How well do first-principles methods describe KDy(C2O4)(SO4)·H2O (P21/c)?

### Volume
| source | value | notes |
|---|---|---|
| r²SCAN+rVV10 | 11.39 Å³/atom | calculated |
| expt. | 12.27 Å³/atom | 273 K, diffraction |